First-principles data

CaPd2AsP3 in Imm2, -1.2% biaxial strain in the (001) plane
functional: DFT (PBEsol)
mean atomic volume: 19 Å^3/atom

CsRbTeF6 in P3, +0.5% biaxial strain in the (0001) plane
functional: vdW-DF3-opt1
E_strained − E_unstrained: 0.057 meV per atom
average in-plane stress (σxx + σyy)/2 (tensile > 0): 0.070 GPa

SnHg2SiAs4 in I-4, tetragonal
functional: DFT (PBEsol)
B0: 60 GPa

Cd3ZnBa2O6 in C2, monoclinic
functional: WC
remark: doubtful
directionally averaged hole effective mass (harmonic mean): 1.033 m₀

Sn2Ir2Mg in P-3m1, trigonal
functional: r2SCAN meta-GGA
mean atomic volume: 19 Å^3/atom

ZrBaS3 in Pm-3m, cubic
functional: DFT-LDA
lowest ω_opt(Γ) (< 0 if imaginary): -60.49 cm⁻¹
extraordinary minus ordinary refractive index: 0.000

Al2CuPt3 in P3m1, trigonal, +3.6% (0001) biaxial strain
functional: HSE06 hybrid DFT
calculated band-gap energy: 0.0 eV

LiO in P42/mnm, tetragonal, under 5 GPa
functional: DFT-LDA
mean atomic volume: 8 Å^3/atom
experiment: LiO (P63/mmc) at ambient pressure: volume = 8.47 Å³/atom (diffraction)